Within PBE, NbMnGe4(100) surface [C2/m, No. 12] (12.6 Å thick film) is found to have an average nearest-neighbour interatomic distance of 2.642 Å, a slab thickness between the outermost nuclei of 11.09 Å and a shortest interatomic distance of 2.554 Å. Within PBE, Pb2TeS [P4/mmm] is found to have a crystallographic density D_x of 7.533 g/cm³, an average nearest-neighbour interatomic distance of 3.161 Å, a S–neighbour distance averaged over the 6 closest atoms of 3.163 Å and a Te–neighbour distance averaged over the 6 closest atoms of 3.163 Å. beta-lead(II) oxide [Pbcm, No. 57] was studied in HSE06@PBE, where its theoretical lowest direct bandgap equals 3.135 eV. Experiment gives PbO (P4/nmm) a smallest direct gap of 2.84 eV (300 K, optical absorption). In2AlP2As(11-20) surface [P3m1, No. 156] (4.2 Å thick film) was studied in PBE, where its average nearest-neighbour interatomic distance equals 2.438 Å, its slab thickness between the outermost nuclei equals 2.962 Å and its shortest interatomic distance equals 2.311 Å.